EuMgAlO4 (R3m) | r²SCAN | computed band gap 0.48 eV
thallium(I) tungstate (Tl2WO4) (Fd-3m) | r²SCAN | density 8.10 g/cm³ | energy above competing phases 38 meV/atom | cohesive energy 5.08 eV/atom [lab value: Tl2WO4 (hexagonal): density 7.854 g/cm³]
Ni3Mg (I4/mmm) | r²SCAN | density 7.05 g/cm³ | cohesive energy 3.91 eV/atom | states at Fermi level 0.776 per eV per atom
GaTlCs2F6 (Fm-3m) | PBE | density 5.33 g/cm³ | energy above competing phases -28 meV/atom | cohesive energy 3.89 eV/atom
CaLiP (Pnma) | HSE06 | energy of formation -1.14 eV per atom
Ni3Li4O3F4 (I4/mmm) | r2SCAN+U | net moment 0.00 μB per atom
VZn2N3 (Cmc21) | HSE06 | computed least direct gap 2.53 eV [lab value: VZn2N3 (alloy, P63mc): band gap 2.15 eV (film, optical transmittance edge)]
Cs2KP (P63/mmc) | r²SCAN | electronic permittivity 6.60
BaCdZn (Imm2) | r²SCAN | volume 28.8 Å³ per atom
CrMgLa2O6 (P21/c) | PBE | volume 12.1 Å³ per atom
WYN3 (Ama2) | HSE06 | computed least direct gap 2.71 eV
Co2YC2 (P63/mmc) | r²SCAN | bulk modulus 210 GPa
molybdenum trifluoride (MoF3) (P-62c) | r²SCAN | volume 14.0 Å³ per atom [lab value: MoF3 (Pm-3m): volume 14.81 Å³/atom (diffraction)]
MnLi3O2F2 (Cmmm) | r2SCAN+U | largest atomic moment 3.31 μB | magnetisation 0.00 T | lead of parallel spins over the best other order -48 meV per magnetic atom
Pr2MgMnO6 (R-3) | PBEsol+DMFT at 600 K, paramagnetic (remark: 4f moments left out; 4f levels left out) | largest instantaneous local moment along one axis by DMFT 3.14 μB | paramagnet's largest lasting local moment along one axis by DMFT 2.9 μB | gap of the paramagnet by DMFT 2.9 eV
nickel sulphate (NiSO4) (Cmcm) | r²SCAN | spin polarisation of a current along its best direction 0.0 % | largest altermagnetic splitting 0.00 eV | mean altermagnetic splitting 0.000 eV | lead of the best altermagnetic order over the best other -3.5 meV per magnetic atom
Ir4Ni2WTi (Amm2) | r²SCAN | energy of formation -0.46 eV per atom
Mo2NiO6 (Pbcn), transition: Curie | r2SCAN+U linear response | Curie-Weiss temperature by linear response 11 K
PtSeI (P-1) | rev-vdW-DF2 | volume 26.2 Å³ per atom
Hg2InTaO6 (P21/c) | HSE06 | computed band gap 2.21 eV
CrInFe2Se6 (P21/m) | r²SCAN | volume 24.5 Å³ per atom
MnPS4 (C2/m) | r2SCAN+rVV10 | density 2.87 g/cm³ | energy above competing phases 18 meV/atom | cohesive energy 3.76 eV/atom | states at Fermi level 0.18 per eV per atom
tavorite-type ferric hydroxysulfate | r2SCAN+U | energy of formation -1.54 eV per atom
AuSiP (R3m) | r²SCAN | volume 20.3 Å³ per atom